First-principles data

[DFT-PBEsol] dhcp Al, under biaxial strain of +3% in the (0001) plane, other dimensions fixed: DOS within ~0.2 eV of EF = 0.426 states/eV per atom, average Fermi velocity = 12.84 10⁵ m/s, strain-induced change in total energy = 16.62 meV/atom, half-trace of the in-plane stress tensor (compression negative) = 4.828 GPa
[DFT-PBE] FeB-type TiSi (Pnma), +0.75% uniaxial strain along [001]: d_max from Si to its first coordination shell = 2.775 Å, average lateral strain = -0.161 %
[DFT-PBEsol] ordered W0.5Mo0.5Si2 (#67), (010)-plane biaxial strain: -1%: calculated bandgap = 0.0 eV
[DFT-PBEsol] InPbSi (#194): DOS within ~0.2 eV of EF = 0.427 states/eV per atom
[AM05] Sr2RuFeO6 (#225): DOS within ~0.2 eV of EF = 0.541 states/eV per atom, spin polarisation in the vicinity of the Fermi level = 38.17 %, maximum local spin moment = 3.146 μB
[DFT (LDA)] Mg2Cd2CaZnO6 (#8) (remark: doubtful: it includes the strain energy of another functional's geometry): heat of formation = -2.2 eV per atom
[PBE+D3] α-NaAlO2 (R-3m) (remark: doubtful: it includes the strain energy of another functional's geometry): heat of formation = -2.7 eV per atom [lab value: NaAlO2 (Pna21): formation enthalpy -1133 kJ/mol, or -2.936 eV/atom (298 K)]
[DFT (LDA)] SnPbSi6 (#160): arithmetic mean of the Voigt and Reuss shear moduli = 40.74 GPa, E_VRH = 103.1 GPa, second-order elastic constant C11 = 135.9 GPa, second-order elastic constant C12 = 48.06 GPa, second-order elastic constant C13 = 40.07 GPa, second-order elastic constant C33 = 130.5 GPa
[HSE06@PBE] Zr3Sn3N8 (R-3m): calculated lowest direct bandgap = 2.820 eV
[MACE-MPA-0 (machine-learned potential)] 3R-AgAlO2: heat of formation = -2.1 eV per atom
[PET-OMat-S (machine-learned potential)] BaYAgCuO5 (#99), (001)-plane biaxial strain: +1%: mean atomic volume = 14 Å3/atom
[DFT (r2SCAN)] TiWC (#156), at 10 gigapascals: mean atomic volume = 12 Å3/atom
[DFT-PBEsol] V3Au (Pm-3n), on the lattice of V3Co: ⟨dNN⟩ = 2.363 Å, mean Au-site bond distance (CN = 12) = 2.566 Å
[DFT-PBEsol] MgSc (#166): heat of formation = 0.0 eV per atom
[DFT-PBEsol] HfZr2TiN4 (Pmm2), +2% biaxial strain in the (001) plane: mean atomic volume = 11 Å3/atom
[vdW-DF-cx] AgAlPCl (#160): heat of formation = -0.5 eV per atom
[DFT (r2SCAN)] LaPd2Sb2 (#129), (100)-plane biaxial strain: -0.5%: DOS within ~0.2 eV of EF = 0.341 states/eV per atom, strain-induced change in total energy = 0.347 meV/atom, half-trace of the in-plane stress tensor (compression negative) = -0.594 GPa
[SevenNet-0 (machine-learned potential)] Hf2ZrNbO8 (#111): heat of formation = -3.2 eV per atom
[SCAN] TiIr2PtSi4 (#6): DOS within ~0.2 eV of EF = 0.454 states/eV per atom
[Stillinger-Weber (force field)] ordered CdS0.5Se0.5 (#115), (001)-plane biaxial strain: -1.2%: mean atomic volume = 26 Å3/atom
[MACE-MPA-0 (machine-learned potential)] LaLuO3 (#156), (0001)-plane biaxial strain: +0.8%: strain-induced change in total energy = 1.389 meV/atom, half-trace of the in-plane stress tensor (compression negative) = 1.867 GPa
[WC] SnCO4 (#3): effective mass of electrons = 0.41 m₀
[DFT-PBE] Cd3STe2 (#8), (001)-plane biaxial strain: -2.4% (remark: doubtful: the gap is so narrow that the bands may be inverted): effective mass of electrons = 0.06 m₀
[PBE+U] BaMn3Cr4O12 (#204): maximum local spin moment = 3.960 μB
[DFT-PBE] La2Mn2O3Se2 (#139), AFM, alternating (101) planes: maximum local spin moment = 3.722 μB, energy relative to the FM-initialized state = -258.9 meV per Mn atom [lab value: La2Mn2O3Se2 (I4/mmm): ordered moment 4.223 μB (for Mn, 12 K, time-of-flight neutron powder diffraction)]
[DFT-PBE] In2GaAlO6 (P-6m2): effective mass of electrons = 0.22 m₀
[DFT-PBEsol] MnFe2Ni9 (#164): DOS within ~0.4 eV of EF = 0.843 states/eV per atom, spin polarisation in the vicinity of the Fermi level = -34.67 %, maximum local spin moment = 3.181 μB
[DFT (LDA)] ordered Al0.5InGa0.5AsBi (#25): K0 = 52 GPa
[DFT (r2SCAN)] Mn2FeTa2O8 (#15): magnetic moment per atom = 0.0 μB per atom
[DFT-PBE] Ba2TiO4 (#139), in the unit cell of Ba2HfO4: lowest optical phonon frequency at Γ (imaginary shown as negative) = -280.4 1/cm, ⟨ε∞⟩ = 5.048
[rev-vdW-DF2] NiZnN2Cl2 (Amm2), at 4 GPa: DOS within ~0.2 eV of EF = 0.428 states/eV per atom
[WC] zinc-blende ZnS: mean atomic volume = 19 Å3/atom [lab value: volume 19.84 Å³/atom (diffraction)]